First-principles data

Al2Sn3N4 [P3m1] by r2SCAN+rVV10 (remark: the magnetic order is undecided) => largest atomic moment 0.06 μB, magnetisation 0.00 T, size of the spin polarisation at Fermi level 7 %
Mg₆Sc₇Ti₅S₂₄ [P3̄m1] by r2SCAN (remark: the magnetic order is undecided) => largest atomic moment 0.85 μB, magnetisation 0.07 T, size of the spin polarisation at Fermi level 100 %, lead of parallel spins over the best other order 0.0 meV per magnetic atom
CuNbO4 [C2/m] by r2SCAN => largest atomic moment 0.96 μB, magnetisation 0.00 T, lead of parallel spins over the best other order -104 meV per magnetic atom
Cu₂Hg₂SnO₅ [R3̄m] by r2SCAN+rVV10 => largest atomic moment 0.75 μB, magnetisation 0.00 T, size of the spin polarisation at Fermi level 0.00 %, lead of parallel spins over the best other order -24 meV per magnetic atom
La₂MgNiO₅ [I4/mmm] by r2SCAN+U => largest atomic moment 1.62 μB, magnetisation 0.00 T, lead of parallel spins over the best other order -110 meV per magnetic atom
Mn₄Si₃ [P2₁/c] by r2SCAN => largest atomic moment 3.17 μB, magnetisation 1.36 T, size of the spin polarisation at Fermi level 15 %, lead of parallel spins over the best other order 12 meV per magnetic atom
Ni₂Pd₆Sb [C2/m] by r2SCAN (remark: the magnetic order is undecided) => largest atomic moment 1.01 μB, magnetisation 0.00 T, size of the spin polarisation at Fermi level 0.00 %, lead of parallel spins over the best other order -3.6 meV per magnetic atom
ruthenium oxide [I4/m] by r2SCAN => largest atomic moment 0.80 μB, magnetisation 0.00 T, size of the spin polarisation at Fermi level 0.00 %, lead of parallel spins over the best other order -59 meV per magnetic atom
Mn₃B₂N [Cmmm] by r2SCAN => largest atomic moment 3.13 μB, magnetisation 0.00 T, size of the spin polarisation at Fermi level 0.00 %, lead of parallel spins over the best other order -92 meV per magnetic atom
CrNCl [Pmmn] by r2SCAN+rVV10 (remark: the magnetic order is undecided) => largest atomic moment 1.97 μB, magnetisation 0.50 T, size of the spin polarisation at Fermi level 100 %, lead of parallel spins over the best other order 1 meV per magnetic atom
ScTiCo6 [Fm-3m] by r2SCAN => largest atomic moment 1.45 μB, magnetisation 0.79 T, size of the spin polarisation at Fermi level 85 %
HfTi3O5 [Cm] by r2SCAN+U => largest atomic moment 1.15 μB, magnetisation 0.00 T
BaCuFeF₆ [P2₁/c] by r2SCAN+U => largest atomic moment 3.80 μB, lead of parallel spins over the best other order -6 meV per magnetic atom
MnIrGe [Pnma] by r2SCAN+rVV10 => largest atomic moment 3.92 μB, magnetisation 1.03 T, size of the spin polarisation at Fermi level 28 %, lead of parallel spins over the best other order 8 meV per magnetic atom
KCo₂S₂ [I4/mmm] by r2SCAN (remark: the magnetic order is undecided) => largest atomic moment 2.21 μB, magnetisation 0.63 T, size of the spin polarisation at Fermi level 99 %, lead of parallel spins over the best other order -1 meV per magnetic atom
Zr₂FeSi₂ [P4/mbm] by r2SCAN => largest atomic moment 2.57 μB, magnetisation 0.00 T, size of the spin polarisation at Fermi level 0.00 %, lead of parallel spins over the best other order -52 meV per magnetic atom
SrAcFeReO₆ [P4/mmm] by r2SCAN+U => largest atomic moment 3.82 μB, lead of parallel spins over the best other order -291 meV per magnetic atom
In2NbO3 [P21] by r2SCAN => largest atomic moment 0.25 μB, magnetisation 0.03 T, size of the spin polarisation at Fermi level 30 %, lead of parallel spins over the best other order 9 meV per magnetic atom
CrP₂N₅ [P4/nmm] by r2SCAN+rVV10 => largest atomic moment 0.86 μB, magnetisation 0.00 T, lead of parallel spins over the best other order -9 meV per magnetic atom
Ca₂Os₂O₇ [P3₁21] by r2SCAN => largest atomic moment 1.17 μB, magnetisation 0.00 T
CoTi2WN5 [Cm] by r2SCAN => largest atomic moment 1.29 μB, magnetisation 0.00 T, size of the spin polarisation at Fermi level 0.00 %, lead of parallel spins over the best other order -5 meV per magnetic atom
Mn₅PtAs₂ [Amm2] by r2SCAN+rVV10 (remark: the magnetic order is undecided) => largest atomic moment 3.96 μB, magnetisation 0.00 T, size of the spin polarisation at Fermi level 0.00 %, lead of parallel spins over the best other order -146 meV per magnetic atom
rhombohedral lanthanum orthoferrite by r2SCAN+U => largest atomic moment 3.92 μB, magnetisation 0.00 T, lead of parallel spins over the best other order -252.5 meV per magnetic atom [experiment: LaFeO3 (Pnma): ordered moment 4.65 μB (for Fe, 43 K, neutron powder diffraction), saturation magnetisation 0.008294 T (weak ferromagnetism of canted antiferromagnet)]
FeGaB [I41/amd] by r2SCAN => largest atomic moment 1.46 μB, magnetisation 0.00 T, size of the spin polarisation at Fermi level 0.00 %, lead of parallel spins over the best other order -24 meV per magnetic atom